First-principles data

PET-OMat-S (machine-learned potential) run on CsCl-type CoSi in Pm-3m (remark: without LO-TO splitting) finished: highest zone-center phonon = 265 cm-1 [measured: CoSi (P213): highest zone-centre phonon = 420 cm⁻¹ (single crystal, infrared reflectivity)]
PET-OMat-S (machine-learned potential) run on ordered Sc₀.₅In₀.₅N in R-3m, biaxial ε∥ = -2.4%, (0001) plane (remark: without LO-TO splitting) finished: highest zone-center phonon = 578 cm-1
MACE-MPA-0 (machine-learned potential) run on CoAgAl5 in Cm (remark: without LO-TO splitting) finished: highest zone-center phonon = 315 cm-1
DFT-PBEsol run on iron borate in R-3c, same cell size and shape as ScBO₃ (remark: without LO-TO splitting) finished: highest zone-center phonon = 1118 cm-1
PET-OMAD-S (machine-learned potential) run on Na₂PbPBr in Cmmm (remark: without LO-TO splitting) finished: highest zone-center phonon = 228 cm-1
SevenNet-l3i5 (machine-learned potential) run on BaFe₂ZrO₆ in P4/mmm (remark: without LO-TO splitting) finished: highest zone-center phonon = 791 cm-1
DFT-PBE run on Pb₂SnTiO₆ in P4mm (remark: without LO-TO splitting) finished: highest zone-center phonon = 807 cm-1
DFT-PBEsol run on bismuth telluride, isolated sheet, under an in-plane biaxial strain of +2% (remark: without LO-TO splitting) finished: highest zone-center phonon = 141 cm-1
PET-OMat-S (machine-learned potential) run on Li₂Pt in P6/mmm (remark: without LO-TO splitting) finished: highest zone-center phonon = 492 cm-1
DFT-PBEsol run on YSc₂InN₄ in R-3m, -3.6% [0001] uniaxial strain (remark: without LO-TO splitting) finished: highest zone-center phonon = 617 cm-1
DFT-PBEsol run on ordered Mg₀.₂₅Zn₀.₇₅Se in P3m1 (remark: without LO-TO splitting) finished: highest zone-center phonon = 315 cm-1
MACE-MPA-0+D3(BJ) (machine-learned potential) run on ScAl3O6 in R3 (remark: without LO-TO splitting) finished: highest zone-center phonon = 726 cm-1
PET-OMAD-S (machine-learned potential) run on indium nitride, +0.75% shear deformation between [11-20] and [0001] (remark: without LO-TO splitting) finished: highest zone-center phonon = 554 cm-1 [measured: InN (F-43m): highest zone-centre phonon = 457 cm⁻¹ (film, Raman scattering)]
DFT-PBEsol run on zinc blende ZnO (remark: without LO-TO splitting) finished: highest zone-center phonon = 385 cm-1 [measured: ZnO (P63mc): highest zone-centre phonon = 551.7 cm⁻¹ (single crystal, 10 K, inelastic neutron scattering)]
DFT-r2SCAN run on rock salt barium oxide (remark: without LO-TO splitting) finished: highest zone-center phonon = 119 cm-1 [measured: highest zone-centre phonon = 146 cm⁻¹ (infrared TO mode)]
DFT-PBEsol run on CSi3 in R3m (remark: without LO-TO splitting) finished: highest zone-center phonon = 712 cm-1
DFT-PBEsol run on ordered In₀.₇₅Ga₀.₂₅P in Amm2, +2.25% shear deformation between [100] and [010] (remark: without LO-TO splitting) finished: highest zone-center phonon = 339 cm-1
rev-vdW-DF2 run on Hf₂Ag in I4/mmm, at 1.5 GPa (remark: without LO-TO splitting) finished: highest zone-center phonon = 162 cm-1
MACE-MPA-0 (machine-learned potential) run on PtCo₅Pd₂ in P3m1 (remark: without LO-TO splitting) finished: highest zone-center phonon = 250 cm-1
PET-MAD-S 1.6 (machine-learned potential) run on lanthanum yttrium oxide in P3m1, biaxial ε∥ = +3%, (0001) plane (remark: without LO-TO splitting) finished: highest zone-center phonon = 486 cm-1
DFT-PBEsol run on InY2AlN4 in P3m1 (remark: without LO-TO splitting) finished: highest zone-center phonon = 743 cm-1
DFT-PBE run on zinc blende Si₀.₅Ge₀.₅, biaxial ε∥ = +0.8%, (110) plane (remark: without LO-TO splitting) finished: highest zone-center phonon = 395 cm-1 [measured: Si0.5Ge0.5 (diamond-type random alloy, Fd-3m): highest zone-centre phonon = 490 cm⁻¹ (film, 300 K, Raman scattering)]
DFT-PBEsol run on gallium arsenide, +4.5% shear deformation between [110] and [001] (remark: without LO-TO splitting) finished: highest zone-center phonon = 273 cm-1 [measured: unstrained GaAs (F-43m): highest zone-centre phonon = 267.5 cm⁻¹ (zone-centre TO phonon)]
DFT-PBE run on ordered Ge₀.₂₅Si₀.₇₅ in P-4m2, biaxial ε∥ = +3%, (100) plane (remark: without LO-TO splitting) finished: highest zone-center phonon = 463 cm-1 [measured: Ge0.25Si0.75 (diamond-type random alloy, Fd-3m): highest zone-centre phonon = 502 cm⁻¹ (film, 300 K, Raman scattering)]
PET-OMat-S (machine-learned potential) run on TaRuCo₂ in P4/mmm (remark: without LO-TO splitting) finished: highest zone-center phonon = 232 cm-1
PET-OMAD-S (machine-learned potential) run on ordered AlP₀.₈As₀.₂ in Cm (remark: without LO-TO splitting) finished: highest zone-center phonon = 431 cm-1
PET-OMat-S (machine-learned potential) run on ZrNbAg2 in Amm2 (remark: without LO-TO splitting) finished: highest zone-center phonon = 184 cm-1
DFT-PBEsol run on α-quartz silica, biaxial ε∥ = +0.75%, (0001) plane (remark: without LO-TO splitting) finished: highest zone-center phonon = 1143 cm-1 [measured: unstrained SiO2 (P3221): highest zone-centre phonon = 1157 cm⁻¹ (1.5 K, infrared reflectivity fit)]
MACE-MPA-0 (machine-learned potential) run on HfGe2SiO8 in Pm (remark: without LO-TO splitting) finished: highest zone-center phonon = 831 cm-1
PET-OMat-S (machine-learned potential) run on ordered Ta₀.₂Nb₀.₈P in P-6m2 (remark: without LO-TO splitting) finished: highest zone-center phonon = 400 cm-1
DFT-r2SCAN run on zirconium silicon sulfide in P4/nmm, biaxial ε∥ = +2.4%, (001) plane (remark: without LO-TO splitting) finished: highest zone-center phonon = 345 cm-1 [measured: unstrained ZrSiS (tetragonal PbFCl-type, P4/nmm): highest zone-centre phonon = 347 cm⁻¹ (single crystal, 300 K, Raman spectroscopy)]
DFT-PBE run on lanthanum hexaboride in Pm-3m (remark: without LO-TO splitting) finished: highest zone-center phonon = 1259 cm-1 [measured: highest zone-centre phonon = 1258 cm⁻¹ (single crystal, A1g mode, highest of the Raman-active modes, Raman scattering)]